First-principles data

compound, symmetry, case, functional, volume [Å³ per atom], experiment
cubic AuAl5S8, "F-43m, No. 216", -, DFT-PBE, 18.8, -
orthorhombic Si2GeO6, "C222, No. 21", +1.6% uniaxial strain along [100], PBE+D3, 14.8, -
tetragonal ReWMo2O12, "I4mm, No. 107", -, MACE-MPA-0 (machine-learned potential), 14.4, -
rhombohedral InSbSe2Te, "R3m, No. 160", -, SevenNet-l3i5+D3(BJ) (machine-learned potential), 27.0, -
HgSO4, Pmn21, -, SevenNet-l3i5 (machine-learned potential), 13.7, volume 12.59 Å³/atom (diffraction)
stannite copper cadmium tin selenide, -, -, MACE-MPA-0 (machine-learned potential), 25.4, volume 24.26 Å³/atom (diffraction)
rhombohedral BaV3O6, "R3m, No. 160", -, PBE+U, 11.5, -
rhombohedral AuCuCl2, "R3m, No. 160", at 1.5 GPa, DFT-PBE, 21.3, -
triclinic ordered Se1.5S5.5As, "P-1, No. 2", +1.6% uniaxial strain along [001], PBE+D3(BJ), 22.7, -
CdZnSSe, P3m1, +2% biaxial strain in the (0001) plane, Stillinger-Weber (force field), 24.5, -
tetragonal AlGaB2As4, "P-42m, No. 111", -, MACE-MPA-0 (machine-learned potential), 18.5, -
KBaI3, P4/mbm, -, PET-MAD-S 1.6 (machine-learned potential), 54.3, -